| formula | space group | theory | result | expt. |
|---|---|---|---|---|
| hexagonal WC | - | SCAN | P-wave velocity 7.15 km/s; shear wave velocity 4.31 km/s; θ$_D$ 650 K | longitudinal speed of sound = 6.89 km/s (ultrasonic), transverse speed of sound = 3980 m/s, Debye temperature = 621 K (calorimetric, per gram-atom of alloy, low-temperature heat capacity) |
| Ba$_3$Ta$_2$Se$_9$ | P2$_1$/c, monoclinic | HSE06+D3 | computed E$_g$ (direct) 1.71 eV | band gap = 1.6 eV (monoclinic Ba3TM2Se9 type, powder, 298 K, UV-vis diffuse reflectance) |
| Hf2Au | I4/mmm | hybrid DFT (HSE06) | lattice parameter a 3.236 angstrom; c 11.758 angstrom | a = 3.231, c = 11.606 Å (C11b) |
| eta-carbide-type Ti$_4$Ni$_2$O | - | HSE06+D3 | lattice parameter a 11.088 angstrom | a = 11.3 Å (E9_3) |